Calculated properties

Formula; Space group; System; lab value; Theory; Remark; Result
Co4Cu; R-3m, #166; (10-11)-oriented surface, 8.5 Å film; -; MS-B86bl; -; "density of states within about 0.2 eV of the Fermi energy 0.677 states/eV per atom; spin polarization P close to the Fermi level -55.79 %; largest local magnetic moment (spin contribution) 1.977 μB"
Pd5Te2; C2/m, #12; (100)-oriented surface, 12.4 Å film; -; PBEsol; doubtful: the cells may differ in a second way, such as a distortion that only some of them made, so their differences needn't come from the stated change; E_surf 1.23 J/m²
ordered Cs0.5Rb0.5LaO2; P-6m2, #187; -; -; SevenNet-l3i5 (machine-learned potential); -; frequency of the lowest Γ-point optical mode (negative values denote imaginary frequencies) 31.03 cm^-1
ordered Mg0.375Cd0.625Te; Pm, #6; neutral Mg-site vacancy (V_Mg) (site 2 of 3), 32-atom cell, from the pure elements; -; r²SCAN+D3(BJ)-ATM; doubtful: it includes the strain energy of another functional's geometry; defect formation energy 4.14 eV
Hf2Pt2GaBi; -; (110) film, about 9 Å thick, with As for the outermost Bi; -; r²SCAN; -; WF 4.18 eV
CdZn2STe2; C222, #21; neutral Te-site vacancy (V_Te), 24-atom cell, from the pure elements; -; r²SCAN; -; defect formation energy 2.06 eV
stannite-type CuMn2InSe4; I-42m, #121; -; a = 5.811, c = 11.574 Å (powder X-ray diffraction); r²SCAN; -; "lattice parameter a 5.814 Å; cell parameter along the c axis 11.68 Å"
Pb2TeO5; C2/m, #12; -; -; GW (G₀W₀@PBE); -; calculated bandgap 3.38 eV